Relaxed structures from a DFT study of Ni on Ga's site in GaAs (F-43m)

They can include metastable forms and reference structures, such as a clean host or a free molecule. Learned potentials proposed many of the starting structures, and made any amorphous part.

A periodic cell (As27Ga26Ni, charge +1), relaxed in HSE06 with forces of up to 0.11 eV/Å left:
54
Lattice="-8.502 0 8.502 0 8.502 8.502 -8.502 8.502 0" pbc="T T T"
Ga -2.847 0.06 2.827
Ga -2.827 5.62 2.814
Ga -8.506 5.726 2.809
Ga -8.501 11.276 2.816
Ga -5.607 8.465 2.897
As -4.26 4.231 4.243
As -7.079 7.064 4.274
As -9.918 9.904 4.273
Ga -2.902 8.481 5.601
Ga -5.678 0.06 5.654
Ga -2.834 2.855 5.669
Ga -5.689 5.62 5.676
Ga -8.501 8.482 5.683
Ga -5.688 11.344 5.672
As -7.113 4.179 7.088
As -9.919 7.056 7.086
As -4.289 7.072 7.063
As -12.734 9.902 7.088
As -7.1 9.923 7.084
As -9.921 12.772 7.082
Ni -8.509 0.133 8.497
Ga -8.511 5.627 8.494
Ga -14.201 5.728 8.506
Ga -2.818 5.732 8.474
Ga -11.322 8.482 8.505
Ga -5.7 8.485 8.486
Ga -14.194 11.274 8.498
Ga -2.834 11.279 8.472
Ga -8.508 11.352 8.496
As -9.84 15.72 9.835
As -9.914 4.179 9.895
As -12.73 7.065 9.926
As -7.105 7.058 9.901
As -15.581 9.687 9.934
As -9.921 9.923 9.904
As -4.285 9.908 9.897
As -12.757 12.748 9.902
As -7.099 12.777 9.909
Ga -5.685 5.657 11.319
Ga -8.519 8.486 11.306
Ga -11.334 11.344 11.316
Ga -5.688 11.356 11.317
As -9.941 7.072 12.717
As -7.108 9.91 12.719
As -12.761 9.953 12.746
As -9.924 12.755 12.734
As -12.763 15.564 12.743
As -15.603 12.749 12.752
Ga -8.524 5.73 14.182
Ga -8.54 11.281 14.167
Ga -11.341 14.159 14.167
As -9.934 9.708 15.565
As -12.77 12.753 15.586
As -15.674 15.72 15.664

A periodic cell (As27Ga26Ni, charge +1), relaxed in HSE06 with forces of up to 0.10 eV/Å left:
54
Lattice="-8.502 0 8.502 0 8.502 8.502 -8.502 8.502 0" pbc="T T T"
Ga -2.844 0.032 2.822
Ga -2.832 5.623 2.817
Ga -8.513 5.713 2.807
Ga -8.502 11.297 2.828
Ga -5.62 8.464 2.882
As -4.26 4.223 4.243
As -7.085 7.062 4.267
As -9.917 9.903 4.263
Ga -2.885 8.479 5.619
Ga -5.683 0.03 5.658
Ga -2.836 2.838 5.666
Ga -5.688 5.622 5.67
Ga -8.503 8.486 5.679
Ga -5.686 11.341 5.672
As -7.108 4.187 7.077
As -9.918 7.053 7.087
As -4.287 7.067 7.066
As -12.742 9.901 7.088
As -7.1 9.92 7.085
As -9.926 12.763 7.078
Ni -8.506 0.139 8.498
Ga -8.512 5.622 8.494
Ga -14.199 5.713 8.496
Ga -2.821 5.72 8.478
Ga -11.326 8.486 8.502
Ga -5.695 8.488 8.49
Ga -14.18 11.296 8.494
Ga -2.844 11.293 8.464
Ga -8.508 11.355 8.497
As -9.924 4.187 9.901
As -12.736 7.06 9.92
As -7.107 7.055 9.9
As -9.92 9.921 9.904
As -4.275 9.908 9.897
As -12.753 12.749 9.91
As -7.092 12.767 9.913
As -9.874 15.673 9.867
As -15.55 9.792 9.964
Ga -5.682 5.664 11.323
Ga -8.516 8.489 11.311
Ga -11.334 11.34 11.318
Ga -5.688 11.338 11.318
As -9.937 7.067 12.721
As -12.76 9.934 12.747
As -7.108 9.909 12.73
As -9.927 12.755 12.732
As -12.763 15.571 12.743
As -15.597 12.751 12.757
Ga -8.519 5.719 14.183
Ga -8.549 11.293 14.159
Ga -11.345 14.165 14.163
As -9.957 9.795 15.547
As -12.771 12.753 15.58
As -15.639 15.671 15.634

A periodic cell (As27Ga26Ni, net moment 3 μB), relaxed in HSE06 with forces of up to 0.11 eV/Å left:
54
Lattice="-8.502 0 8.502 0 8.502 8.502 -8.502 8.502 0" pbc="T T T"
Ga -2.851 0.04 2.848
Ga -5.673 2.854 2.831
Ga -8.514 5.684 2.839
As -7.076 7.098 4.239
As -4.251 4.263 4.25
As -9.91 9.93 4.257
Ga -5.653 0.04 5.652
Ga -2.831 2.854 5.669
Ga -11.329 5.657 5.676
Ga -5.671 5.683 5.666
Ga -8.497 8.5 5.667
As -7.082 4.248 7.08
As -9.916 7.085 7.088
As -4.242 7.096 7.074
As -12.745 9.931 7.093
As -7.084 9.924 7.086
As -9.916 12.77 7.088
Ga -5.699 2.816 8.511
Ga -14.165 5.684 8.494
Ga -8.502 5.661 8.502
Ga -2.838 5.687 8.505
Ga -11.338 8.5 8.507
Ga -5.665 8.5 8.497
Ga -8.502 11.345 8.502
Ni -8.494 16.889 8.508
As -15.666 9.845 9.839
As -9.923 4.248 9.922
As -12.763 7.096 9.929
As -7.086 7.085 9.917
As -9.918 9.923 9.92
As -4.258 9.933 9.912
As -12.758 12.74 9.916
As -7.088 12.772 9.916
As -9.935 15.613 9.936
Ga -8.49 2.817 11.304
Ga -11.335 5.684 11.335
Ga -5.674 5.659 11.329
Ga -14.194 8.55 11.311
Ga -8.506 8.5 11.338
Ga -11.339 11.337 11.343
As -7.094 9.932 12.748
As -15.589 12.74 12.748
As -9.929 7.098 12.764
As -12.75 9.915 12.756
As -9.913 12.739 12.762
As -12.751 15.568 12.755
Ga -8.495 5.687 14.165
Ga -11.306 8.55 14.201
Ga -14.163 11.336 14.167
Ga -8.52 11.313 14.205
As -12.744 12.739 15.593
As -15.568 15.612 15.571
As -9.829 9.837 15.677
Ga -11.301 11.312 16.988

A periodic cell (As27Ga26Ni, charge -2, net moment 1 μB), relaxed in HSE06:
54
Lattice="-8.502 0 8.502 0 8.502 8.502 -8.502 8.502 0" pbc="T T T"
As -4.255 4.262 4.246
As -7.089 7.086 4.221
As -9.923 9.93 4.227
Ga -8.504 8.505 5.643
Ga -2.836 2.833 5.667
Ga -5.68 5.689 5.67
As -7.085 4.242 7.08
As -9.924 7.092 7.08
As -4.228 7.085 7.083
As -12.779 9.929 7.081
As -7.083 9.923 7.079
As -9.926 12.77 7.078
Ni -8.496 0.037 8.503
Ga -8.505 5.66 8.499
Ga -11.362 8.505 8.501
Ga -5.648 8.505 8.498
Ga -8.505 11.352 8.499
Ga -14.205 11.318 8.555
Ga -11.303 14.201 8.554
As -9.841 15.652 9.833
As -9.925 4.241 9.919
As -12.785 7.086 9.915
As -7.083 7.091 9.919
As -15.652 9.871 9.859
As -9.926 9.922 9.921
As -4.23 9.929 9.917
As -12.756 12.759 9.912
As -7.085 12.773 9.919
Ga -11.334 5.69 11.323
Ga -14.21 8.568 11.298
Ga -16.951 11.321 11.304
Ga -5.677 11.334 11.327
Ga -14.159 14.168 11.345
Ga -8.564 14.201 11.296
Ga -11.293 16.961 11.288
Ga -8.506 8.504 11.354
Ga -11.354 11.345 11.351
As -15.591 12.759 12.749
As -9.921 7.085 12.775
As -12.753 9.901 12.752
As -7.088 9.928 12.772
As -9.914 12.757 12.754
As -12.753 15.609 12.752
Ga -11.301 8.565 14.204
Ga -14.154 11.345 14.152
Ga -8.562 11.314 14.202
Ga -16.952 14.198 14.199
Ga -11.35 14.165 14.157
Ga -14.219 16.96 14.211
As -12.751 12.757 15.593
As -9.853 9.858 15.651
As -15.674 15.648 15.66
Ga -11.302 11.313 16.943
Ga -14.21 14.202 16.941

A periodic cell (As27Ga26Ni, charge -3), relaxed in HSE06:
54
Lattice="-8.502 0 8.502 0 8.502 8.502 -8.502 8.502 0" pbc="T T T"
Ga -5.674 2.858 2.828
As -7.085 7.098 4.22
As -9.918 9.939 4.235
As -4.242 4.282 4.259
Ga -8.497 8.512 5.65
Ga -5.676 5.707 5.685
Ga -11.317 11.356 5.687
As -7.071 4.234 7.087
As -9.913 7.086 7.089
As -4.208 7.096 7.095
As -12.766 9.938 7.087
As -7.074 9.934 7.088
As -9.91 12.808 7.093
Ga -8.494 5.646 8.51
Ga -11.351 8.511 8.508
Ga -5.637 8.512 8.508
Ga -8.497 11.374 8.507
Ni -8.488 16.973 8.515
Ga -14.216 11.289 8.585
Ga -11.28 14.231 8.598
As -15.711 9.809 9.791
As -9.824 15.722 9.836
As -9.917 4.233 9.934
As -12.782 7.099 9.92
As -7.075 7.09 9.93
As -9.914 9.934 9.932
As -4.224 9.937 9.936
As -12.75 12.751 9.912
As -7.082 12.807 9.922
Ga -11.317 5.708 11.329
Ga -14.229 8.6 11.277
Ga -16.919 11.286 11.287
Ga -8.588 14.232 11.291
Ga -11.3 16.942 11.314
Ga -8.495 8.511 11.371
Ga -11.352 11.35 11.374
Ga -14.158 14.143 11.35
As -9.909 7.095 12.799
As -12.743 9.886 12.763
As -7.066 9.936 12.782
As -9.888 12.746 12.771
As -15.597 12.75 12.756
As -12.745 15.575 12.76
Ga -11.26 8.601 14.247
Ga -14.135 11.35 14.152
Ga -8.569 11.28 14.238
Ga -11.335 14.137 14.17
Ga -16.906 14.233 14.229
Ga -14.19 16.942 14.207
As -12.736 12.745 15.616
As -9.769 9.799 15.739
As -15.666 15.722 15.684
Ga -11.27 11.281 16.937
Ga -14.212 14.23 16.92

A periodic cell (As27Ga26Ni, charge -1), relaxed in HSE06:
54
Lattice="-8.502 0 8.502 0 8.502 8.502 -8.502 8.502 0" pbc="T T T"
Ga -11.255 8.503 2.769
As -7.07 7.08 4.249
As -9.9 9.929 4.24
As -4.253 4.247 4.251
Ga -5.657 5.677 5.685
Ga -0.005 5.66 5.666
Ga -8.496 8.495 5.657
Ga -11.357 11.307 5.663
As -7.081 4.246 7.089
As -9.921 7.091 7.086
As -4.213 7.094 7.084
As -12.784 9.914 7.108
As -7.077 9.917 7.079
As -9.926 12.722 7.066
Ni -8.497 0.013 8.507
Ga -8.501 5.666 8.502
Ga -11.352 8.494 8.51
Ga -5.653 8.493 8.495
Ga -8.502 11.326 8.502
Ga -11.28 14.189 8.51
Ga -5.722 14.186 8.488
Ga -14.203 11.328 8.56
As -9.761 15.598 9.836
As -9.921 4.247 9.916
As -12.793 7.093 9.919
As -7.083 7.09 9.921
As -15.658 9.86 9.882
As -9.927 9.917 9.926
As -4.221 9.913 9.897
As -7.079 12.726 9.936
As -12.737 12.777 9.916
Ga -11.35 5.676 11.317
Ga -8.509 8.495 11.347
Ga -14.205 8.562 11.322
Ga -16.96 11.339 11.313
Ga -11.344 11.346 11.347
Ga -5.651 11.308 11.337
Ga -14.151 14.187 11.343
Ga -8.499 14.161 11.339
As -15.578 12.767 12.746
As -9.934 7.077 12.753
As -12.75 9.917 12.756
As -7.102 9.928 12.764
As -9.922 12.765 12.763
As -12.751 15.632 12.754
Ga -5.748 8.503 14.235
Ga -11.297 8.56 14.186
Ga -14.159 11.345 14.162
Ga -8.546 11.333 14.197
Ga -11.351 14.184 14.163
As -9.844 9.856 15.634
As -12.763 12.775 15.592
As -15.744 15.596 15.671
Ga -11.301 11.325 16.946

A periodic cell (As27Ga26Ni, charge -1, net moment 2 μB), relaxed in HSE06:
54
Lattice="-8.502 0 8.502 0 8.502 8.502 -8.502 8.502 0" pbc="T T T"
As -9.918 9.918 4.247
As -4.252 4.248 4.252
As -7.072 7.08 4.254
Ga -5.677 5.656 5.685
Ga -8.497 8.499 5.663
Ga -11.325 11.343 5.674
As -7.09 4.219 7.093
As -9.919 7.084 7.088
As -4.242 7.081 7.078
As -12.757 9.926 7.08
As -7.076 9.919 7.083
As -9.911 12.77 7.094
Ni -8.52 0.079 8.489
Ga -8.501 5.654 8.501
Ga -11.351 8.499 8.504
Ga -5.654 8.499 8.5
Ga -14.186 11.305 8.541
Ga -8.501 11.336 8.503
Ga -11.307 14.204 8.531
As -9.91 4.22 9.911
As -12.753 7.077 9.933
As -7.084 7.085 9.919
As -15.593 9.854 9.917
As -9.926 9.92 9.922
As -4.238 9.92 9.922
As -12.746 12.756 9.911
As -7.088 12.767 9.916
As -9.849 15.64 9.866
Ga -11.321 5.653 11.326
Ga -14.167 8.521 11.341
Ga -8.506 8.501 11.342
Ga -16.967 11.309 11.323
Ga -11.343 11.342 11.346
Ga -5.675 11.335 11.328
Ga -14.162 14.166 11.34
Ga -8.524 14.2 11.318
Ga -11.303 16.977 11.309
As -9.911 12.763 12.746
As -9.925 7.082 12.755
As -12.755 9.912 12.751
As -7.083 9.919 12.762
As -15.593 12.761 12.758
As -12.754 15.599 12.755
Ga -11.341 8.523 14.16
Ga -14.162 11.344 14.161
Ga -8.54 11.318 14.176
Ga -16.977 14.204 14.196
Ga -11.343 14.166 14.166
Ga -14.201 16.979 14.203
As -9.931 9.885 15.572
As -12.763 12.763 15.595
As -15.641 15.641 15.658
Ga -11.328 11.318 16.963
Ga -14.193 14.201 16.981

A periodic cell (As27Ga26Ni, charge +1, net moment 2 μB), relaxed in HSE06:
54
Lattice="-8.502 0 8.502 0 8.502 8.502 -8.502 8.502 0" pbc="T T T"
Ga -2.844 0.059 2.842
Ga -5.679 2.868 2.824
Ga -8.514 5.685 2.848
As -7.082 7.09 4.249
As -4.251 4.247 4.25
As -9.914 9.924 4.263
Ga -5.66 0.059 5.658
Ga -8.516 2.816 5.706
Ga -2.825 2.869 5.676
Ga -11.329 5.676 5.676
Ga -5.667 5.685 5.663
Ga -8.499 8.506 5.671
As -7.084 4.248 7.082
As -9.916 7.084 7.088
As -4.252 7.09 7.081
As -12.74 9.923 7.089
As -7.083 9.922 7.083
As -9.907 12.77 7.094
Ga -11.3 2.817 8.493
Ga -5.7 2.822 8.506
Ga -14.157 5.684 8.495
Ga -8.502 5.672 8.502
Ga -2.846 5.688 8.505
Ga -11.332 8.507 8.506
Ga -5.672 8.506 8.499
Ga -8.502 11.344 8.502
Ni -8.494 16.884 8.508
As -15.659 9.832 9.844
As -9.92 4.247 9.921
As -12.753 7.091 9.922
As -7.087 7.083 9.917
As -9.92 9.922 9.922
As -4.263 9.924 9.914
As -12.773 12.733 9.919
As -7.097 12.771 9.909
As -9.942 15.588 9.942
Ga -8.493 2.821 11.302
Ga -11.34 5.686 11.338
Ga -5.673 5.679 11.33
Ga -14.19 8.546 11.316
Ga -8.505 8.506 11.333
Ga -11.34 11.346 11.342
As -7.09 9.925 12.742
As -15.587 12.732 12.733
As -9.922 7.09 12.753
As -12.749 9.913 12.756
As -9.917 12.731 12.775
As -12.751 15.579 12.754
Ga -8.493 5.689 14.157
Ga -11.309 8.546 14.197
Ga -14.164 11.346 14.166
As -12.73 12.731 15.59
As -15.56 15.587 15.565
As -9.838 9.826 15.67

A periodic cell (As27Ga26Ni, net moment 1 μB), relaxed in HSE06 with forces of up to 0.14 eV/Å left:
54
Lattice="-8.502 0 8.502 0 8.502 8.502 -8.502 8.502 0" pbc="T T T"
Ga -2.798 0.023 2.801
Ga -8.512 5.698 2.818
As -4.25 4.241 4.251
As -7.073 7.074 4.256
As -9.904 9.918 4.25
Ga -5.703 0.023 5.702
Ga -2.833 2.836 5.669
Ga -11.339 5.677 5.666
Ga -5.675 5.655 5.679
Ga -8.493 8.496 5.669
As -7.089 4.215 7.09
As -9.913 7.078 7.092
As -4.25 7.075 7.077
As -12.756 9.917 7.099
As -7.081 9.922 7.085
As -9.921 12.753 7.081
Ni -8.508 0.095 8.498
Ga -8.501 5.648 8.502
Ga -14.191 5.699 8.495
Ga -2.807 5.702 8.509
Ga -11.337 8.496 8.511
Ga -5.666 8.496 8.495
Ga -14.188 11.317 8.54
Ga -8.501 11.346 8.503
As -9.834 15.634 9.846
As -9.913 4.214 9.915
As -12.749 7.074 9.93
As -7.089 7.078 9.914
As -15.591 9.819 9.919
As -9.92 9.922 9.921
As -4.245 9.917 9.905
As -12.749 12.761 9.916
As -7.08 12.754 9.926
Ga -11.325 5.655 11.327
Ga -5.664 5.676 11.338
Ga -8.509 8.496 11.336
Ga -16.963 11.319 11.321
Ga -5.668 11.335 11.334
Ga -11.339 11.351 11.337
Ga -14.151 8.518 11.356
As -9.919 12.763 12.748
As -9.927 7.075 12.752
As -12.752 9.93 12.754
As -7.099 9.918 12.756
As -15.587 12.762 12.758
As -12.753 15.599 12.754
Ga -8.491 5.702 14.192
Ga -11.353 8.52 14.151
Ga -8.544 11.324 14.18
Ga -14.166 11.351 14.169
As -9.919 9.838 15.581
As -12.757 12.764 15.589
As -15.663 15.635 15.67
Ga -11.322 11.322 16.964

A periodic cell (As27Ga26Ni, charge +1), relaxed in DD-RSH-CAM with forces of up to 0.11 eV/Å left:
54
Lattice="-8.502 0 8.502 0 8.502 8.502 -8.502 8.502 0" pbc="T T T"
Ga -2.837 0.024 2.814
Ga -2.811 5.62 2.82
Ga -5.628 8.482 2.862
As -4.259 4.219 4.243
As -7.089 7.062 4.259
As -9.925 9.902 4.259
Ga -2.888 8.486 5.631
Ga -5.686 0.022 5.669
Ga -2.822 2.855 5.673
Ga -5.71 5.617 5.668
Ga -8.504 8.497 5.667
As -7.12 4.169 7.083
As -9.917 7.059 7.085
As -4.299 7.051 7.056
As -12.739 9.899 7.078
As -7.095 9.915 7.078
As -9.919 12.774 7.088
Ni -8.509 0.126 8.496
Ga -8.512 5.632 8.494
Ga -14.181 5.715 8.487
Ga -2.839 5.715 8.499
Ga -11.329 8.493 8.5
Ga -5.691 8.493 8.486
Ga -14.193 11.283 8.517
Ga -2.833 11.288 8.468
Ga -8.511 11.352 8.494
As -9.903 4.17 9.905
As -12.721 7.053 9.93
As -7.105 7.061 9.901
As -9.925 9.914 9.909
As -4.283 9.903 9.909
As -12.776 12.737 9.894
As -7.103 12.775 9.899
As -9.904 15.641 9.865
As -15.569 9.808 9.961
Ga -5.675 5.677 11.323
Ga -8.518 8.497 11.322
Ga -16.957 11.299 11.337
Ga -11.352 11.346 11.316
Ga -5.7 11.358 11.315
Ga -8.539 14.226 11.302
As -9.934 7.065 12.731
As -12.76 9.915 12.746
As -7.098 9.905 12.73
As -9.937 12.757 12.725
As -12.762 15.583 12.745
As -15.588 12.756 12.763
Ga -8.485 5.726 14.188
Ga -14.17 11.347 14.172
Ga -8.573 11.3 14.151
Ga -11.347 14.178 14.164
As -9.954 9.816 15.536
As -12.75 12.741 15.596
As -15.621 15.641 15.627

A periodic cell (As27Ga26Ni, charge +1, net moment 2 μB), relaxed in DD-RSH-CAM:
54
Lattice="-8.502 0 8.502 0 8.502 8.502 -8.502 8.502 0" pbc="T T T"
Ga -2.826 5.645 2.819
Ga -5.658 8.5 2.841
As -4.26 4.222 4.243
As -7.092 7.058 4.247
As -9.921 9.896 4.241
Ga -2.862 8.5 5.645
Ga -2.834 2.834 5.664
Ga -5.694 5.645 5.667
Ga -8.506 8.499 5.662
As -7.1 4.195 7.084
As -9.924 7.059 7.082
As -4.271 7.053 7.07
As -12.76 9.901 7.081
As -7.09 9.908 7.076
As -9.93 12.748 7.078
Ni -8.515 0.11 8.49
Ga -8.511 5.643 8.494
Ga -2.83 5.696 8.513
Ga -11.344 8.5 8.498
Ga -5.677 8.499 8.489
Ga -14.18 11.32 8.533
Ga -8.512 11.348 8.493
As -9.92 4.194 9.907
As -12.749 7.055 9.919
As -7.098 7.061 9.906
As -15.56 9.878 9.949
As -9.931 9.907 9.913
As -4.264 9.902 9.907
As -12.758 12.747 9.905
As -7.093 12.747 9.909
As -9.898 15.589 9.882
Ga -5.671 5.676 11.332
Ga -8.518 8.498 11.327
Ga -2.824 8.501 11.305
Ga -16.97 11.323 11.332
Ga -11.353 11.345 11.33
Ga -5.688 11.337 11.323
Ga -8.532 14.194 11.31
As -9.93 7.057 12.744
As -12.761 9.897 12.745
As -7.101 9.897 12.746
As -9.927 12.746 12.737
As -12.762 15.588 12.745
As -15.594 12.745 12.753
Ga -8.489 5.693 14.18
Ga -5.698 8.501 14.184
Ga -14.17 11.345 14.161
Ga -8.552 11.326 14.156
Ga -11.351 14.176 14.158
As -9.97 9.891 15.536
As -12.766 12.748 15.587
As -15.623 15.589 15.611
Ga -11.347 11.323 16.959
Ga -14.191 14.198 16.979

A periodic cell (As27Ga26Ni, net moment 3 μB), relaxed in DD-RSH-CAM with forces of up to 0.10 eV/Å left:
54
Lattice="-8.502 0 8.502 0 8.502 8.502 -8.502 8.502 0" pbc="T T T"
Ga -2.843 0.03 2.842
Ga -5.682 2.864 2.821
Ga -8.528 5.678 2.851
As -7.088 7.095 4.247
As -4.252 4.254 4.25
As -9.921 9.929 4.259
Ga -5.659 0.03 5.659
Ga -2.822 2.866 5.68
Ga -11.333 5.669 5.671
Ga -5.667 5.69 5.665
Ga -8.505 8.508 5.668
As -7.079 4.253 7.078
As -9.917 7.082 7.086
As -4.247 7.095 7.088
As -12.744 9.929 7.083
As -7.083 9.924 7.083
As -9.906 12.781 7.097
Ga -11.301 2.814 8.488
Ga -5.699 2.817 8.516
Ga -14.153 5.677 8.479
Ga -8.501 5.665 8.502
Ga -2.852 5.678 8.525
Ga -11.335 8.508 8.499
Ga -5.669 8.508 8.504
Ga -8.502 11.346 8.502
Ni -8.497 16.881 8.506
As -9.924 4.254 9.926
As -12.756 7.095 9.916
As -7.085 7.082 9.919
As -15.631 9.878 9.872
As -9.92 9.924 9.922
As -4.258 9.929 9.92
As -12.776 12.729 9.914
As -7.098 12.78 9.907
As -9.97 15.56 9.968
Ga -11.338 5.69 11.338
Ga -5.669 5.671 11.335
Ga -14.191 8.549 11.315
Ga -8.499 8.508 11.336
Ga -16.988 11.318 11.304
Ga -11.342 11.345 11.345
As -7.083 9.93 12.746
As -15.592 12.729 12.73
As -9.915 7.094 12.757
As -12.751 9.909 12.755
As -9.909 12.731 12.778
As -12.751 15.59 12.755
Ga -8.476 5.678 14.152
Ga -11.312 8.547 14.194
Ga -14.161 11.345 14.164
Ga -8.52 11.315 14.205
As -15.535 15.559 15.537
As -9.87 9.873 15.638
As -12.727 12.73 15.597

A periodic cell (As27Ga26Ni, charge -2, net moment 1 μB), relaxed in DD-RSH-CAM with forces of up to 0.10 eV/Å left:
54
Lattice="-8.502 0 8.502 0 8.502 8.502 -8.502 8.502 0" pbc="T T T"
As -4.256 4.262 4.246
As -7.09 7.084 4.22
As -9.925 9.931 4.228
Ga -8.504 8.506 5.642
Ga -2.836 2.834 5.667
Ga -5.679 5.689 5.669
As -7.084 4.242 7.079
As -9.924 7.093 7.081
As -4.228 7.083 7.083
As -12.777 9.93 7.079
As -7.083 9.922 7.08
As -9.927 12.772 7.077
Ni -8.495 0.038 8.503
Ga -8.505 5.659 8.499
Ga -11.363 8.505 8.5
Ga -5.647 8.505 8.498
Ga -8.505 11.354 8.499
Ga -14.201 11.32 8.553
Ga -11.307 14.198 8.558
As -9.926 4.242 9.92
As -12.785 7.085 9.914
As -7.084 7.092 9.918
As -15.64 9.883 9.868
As -9.925 9.922 9.92
As -4.231 9.931 9.919
As -12.757 12.757 9.913
As -7.085 12.775 9.919
As -9.87 15.647 9.859
Ga -11.335 5.69 11.324
Ga -14.206 8.565 11.3
Ga -16.953 11.321 11.307
Ga -11.352 11.345 11.35
Ga -5.678 11.335 11.326
Ga -14.16 14.169 11.344
Ga -8.569 14.2 11.298
Ga -11.306 16.961 11.3
Ga -8.506 8.505 11.355
As -15.59 12.757 12.748
As -9.921 7.083 12.775
As -12.753 9.901 12.753
As -7.086 9.93 12.771
As -9.914 12.755 12.755
As -12.753 15.603 12.752
Ga -11.303 8.561 14.202
Ga -14.155 11.344 14.154
Ga -8.561 11.314 14.2
Ga -16.948 14.196 14.197
Ga -11.348 14.165 14.158
Ga -14.206 16.96 14.198
As -9.864 9.868 15.642
As -12.75 12.755 15.592
As -15.645 15.644 15.633
Ga -11.306 11.314 16.945
Ga -14.207 14.2 16.937

A periodic cell (As27Ga26Ni, charge -3), relaxed in DD-RSH-CAM:
54
Lattice="-8.502 0 8.502 0 8.502 8.502 -8.502 8.502 0" pbc="T T T"
Ni -8.487 8.471 0.014
Ga -5.675 2.861 2.827
As -7.085 7.097 4.216
As -9.92 9.94 4.234
As -4.242 4.283 4.259
Ga -8.497 8.512 5.648
Ga -5.675 5.709 5.684
Ga -11.315 11.359 5.688
As -7.069 4.233 7.085
As -9.913 7.086 7.089
As -4.205 7.095 7.095
As -12.767 9.94 7.085
As -7.075 9.935 7.088
As -9.91 12.813 7.093
Ga -8.495 5.644 8.51
Ga -11.353 8.511 8.508
Ga -5.635 8.512 8.507
Ga -8.497 11.376 8.508
Ga -14.22 11.286 8.586
Ga -11.278 14.233 8.603
As -15.714 9.804 9.787
As -9.823 15.727 9.834
As -9.919 4.232 9.935
As -12.786 7.098 9.92
As -7.076 7.091 9.929
As -9.915 9.934 9.932
As -4.223 9.939 9.937
As -12.751 12.748 9.908
As -7.082 12.812 9.922
Ga -11.318 5.71 11.329
Ga -14.231 8.601 11.274
Ga -16.918 11.283 11.283
Ga -14.159 14.141 11.349
Ga -8.594 14.234 11.288
Ga -11.299 16.941 11.313
Ga -8.496 8.512 11.373
Ga -11.353 11.35 11.375
As -9.909 7.095 12.802
As -12.743 9.88 12.763
As -7.066 9.939 12.784
As -15.601 12.748 12.754
As -9.883 12.743 12.773
As -12.745 15.575 12.761
Ga -14.134 11.35 14.151
Ga -8.571 11.275 14.243
Ga -11.333 14.134 14.172
Ga -16.901 14.236 14.231
Ga -14.19 16.941 14.208
Ga -11.256 8.603 14.25
As -12.734 12.743 15.621
As -9.765 9.792 15.744
As -15.668 15.728 15.686
Ga -11.265 11.277 16.935
Ga -14.215 14.233 16.914

A periodic cell (As27Ga26Ni, charge -3, net moment 2 μB), relaxed in DD-RSH-CAM:
54
Lattice="-8.502 0 8.502 0 8.502 8.502 -8.502 8.502 0" pbc="T T T"
Ga -5.674 2.844 2.829
As -7.083 7.093 4.237
As -9.914 9.928 4.242
As -4.244 4.255 4.26
Ga -11.336 5.667 5.669
Ga -5.668 5.677 5.679
Ga -8.489 8.501 5.665
Ga -11.317 11.332 5.689
As -7.072 4.243 7.093
As -9.912 7.092 7.095
As -4.224 7.094 7.089
As -12.763 9.927 7.092
As -7.073 9.938 7.087
As -9.91 12.785 7.094
Ni -8.488 0.062 8.512
Ga -8.489 5.65 8.516
Ga -11.341 8.5 8.518
Ga -5.643 8.505 8.506
Ga -8.491 11.347 8.511
Ga -14.187 11.312 8.568
Ga -11.299 14.202 8.563
As -9.913 4.243 9.933
As -12.768 7.091 9.925
As -7.074 7.101 9.927
As -15.616 9.888 9.893
As -9.914 9.936 9.931
As -4.227 9.935 9.929
As -12.745 12.767 9.914
As -7.082 12.791 9.922
As -9.862 15.648 9.867
Ga -11.325 5.676 11.34
Ga -14.19 8.552 11.318
Ga -16.939 11.313 11.321
Ga -14.154 14.165 11.35
Ga -8.558 14.211 11.309
Ga -11.296 16.962 11.309
Ga -8.493 8.503 11.361
Ga -11.34 11.34 11.357
As -9.911 7.093 12.779
As -12.743 9.915 12.76
As -7.073 9.934 12.779
As -15.589 12.767 12.758
As -9.901 12.761 12.766
As -12.745 15.611 12.76
Ga -11.3 8.554 14.203
Ga -14.147 11.341 14.163
Ga -8.549 11.316 14.209
Ga -16.938 14.201 14.207
Ga -14.195 16.961 14.211
As -9.869 9.878 15.637
As -12.74 12.761 15.605
As -15.637 15.646 15.644
Ga -14.195 14.209 16.95
Ga -11.298 11.316 16.958

A periodic cell (As27Ga26Ni, charge -1), relaxed in DD-RSH-CAM:
54
Lattice="-8.502 0 8.502 0 8.502 8.502 -8.502 8.502 0" pbc="T T T"
Ga -8.521 5.681 2.839
As -9.918 9.931 4.245
As -4.252 4.248 4.251
As -7.067 7.077 4.258
Ga -5.665 5.662 5.692
Ga -8.499 8.501 5.657
Ga -11.335 11.335 5.68
As -7.085 4.227 7.093
As -9.918 7.089 7.086
As -4.225 7.09 7.083
As -12.772 9.92 7.089
As -7.078 9.918 7.08
As -9.907 12.765 7.083
Ni -8.511 0.037 8.502
Ga -8.501 5.657 8.502
Ga -11.351 8.499 8.506
Ga -5.654 8.499 8.498
Ga -14.185 11.317 8.55
Ga -8.502 11.334 8.502
Ga -11.294 14.201 8.529
As -9.916 4.227 9.912
As -12.775 7.088 9.925
As -7.085 7.088 9.92
As -15.598 9.879 9.92
As -9.925 9.919 9.925
As -4.228 9.917 9.916
As -12.734 12.764 9.909
As -7.095 12.764 9.922
As -9.845 15.615 9.901
Ga -11.337 5.661 11.315
Ga -14.18 8.532 11.34
Ga -8.506 8.501 11.348
Ga -16.966 11.32 11.319
Ga -11.341 11.342 11.347
Ga -5.669 11.33 11.322
Ga -14.159 14.168 11.337
Ga -11.298 16.976 11.312
As -9.933 7.077 12.749
As -15.59 12.756 12.749
As -12.753 9.911 12.753
As -7.085 9.929 12.761
As -9.913 12.757 12.758
As -12.753 15.603 12.755
Ga -11.325 8.533 14.165
Ga -14.163 11.342 14.16
Ga -8.537 11.324 14.183
Ga -16.981 14.187 14.17
Ga -11.344 14.167 14.168
Ga -14.206 16.977 14.198
As -9.912 9.893 15.579
As -12.771 12.766 15.597
As -15.656 15.62 15.616
Ga -11.323 11.321 16.955
Ga -14.209 14.2 16.977
